formula & space group & system & experiment & method & remark & result \\
\hline
ordered Mg0.75Zn0.25Se & P4/mmm & - & - & optB88-vdW & - & E_f -1.19 eV/atom \\
titanium oxyfluoride (TiOF2) & P4/mmm & at 4.5 GPa & - & GGA-PBE & doubtful & hole effective mass m_h* harmonically averaged over directions 0.739 m₀ \\
InGaAl2O6 & Cm & +1.5% shear strain between [001] and [010] & - & GGA-PBEsol & - & hole effective mass m_h* harmonically averaged over directions 3.967 m₀; strain energy 0.259 meV/atom; σ_shear 0.498 GPa \\
In2AlSbAs2 & I-4m2 & -1% biaxial strain in the (001) plane & - & GGA-PBE & without LO-TO splitting & highest Γ-point phonon frequency 321 cm^-1 \\
ordered Cd0.5Zn0.5F2 & Cmmm & - & - & PBEsol+D3 & - & theoretical band gap 3.14 eV \\
MgZnO2 & P3m1 & +1% biaxial strain in the (0001) plane & MgZnO2 (alloy, P63mc): band gap = 4.5 eV (film) & GW (G0W0 from PBE) & - & theoretical smallest valence-to-conduction band gap at the same k-point 3.382 eV \\
GeBi3SbS7 & P3m1 & - & - & HSE06@PBE & - & theoretical band gap 0.98 eV \\
CoIn2Ni & P4/mmm & - & - & BLYP & - & near-Fermi-level density of states (DOS, window half-width ≈ 0.2 eV) 0.597 states/eV per atom; spin polarization near the Fermi level -23.51 %; largest single-site spin moment (m_max) 0.819 μB \\
CaC2-type strontium carbide & - & +3% uniaxial strain along [001] & - & GGA-PBEsol & - & strain energy 8.222 meV/atom; tension-positive uniaxial stress 4.629 GPa \\
Pt7Ni & P2/m & +1% biaxial strain in the (001) plane & - & GGA-PBEsol & - & lattice constant a 4.786 Å; unit-cell edge length b 2.772 Å; cell length c 8.999 Å; ρ 20.14 g/cc; mean NN distance 2.690 Å; smallest first-neighbour distance of nickel 2.648 Å \\
BiSb3Se2Te4 & Cm & - & - & vdW-DF-cx & - & E_f -0.20 eV/atom \\
VWO5 & Pmn21 & -1.2% biaxial strain in the (001) plane & - & r²SCAN & - & net magnetic moment μ 0.14 μ_B/atom \\
Ru3Ni3P4 & Pmm2 & +1.6% uniaxial strain along [001] & - & GGA-PBE & - & lattice constant a 3.166 Å; unit-cell edge length b 6.777 Å; cell length c 6.056 Å; ρ 7.709 g/cc; mean NN distance 2.256 Å; smallest first-neighbour distance of phosphorus 2.188 Å \\
CdSiN2 & R3m & - & - & PET-OMat-S (machine-learned potential) & - & E_f -0.13 eV/atom \\
Ba2BiTaO6 & C2/m & -0.5% biaxial strain in the (100) plane & Ba2BiTaO6 (R-3): band gap = 3.2 eV (film, 40 nm, optical absorption) & GGA-PBEsol & - & theoretical smallest valence-to-conduction band gap at the same k-point 2.431 eV \\
delta′-niobium nitride & - & +3% biaxial strain in the (0001) plane & - & r²SCAN & - & out-of-plane strain ε_⊥ for the (0001) orientation -1.450 % \\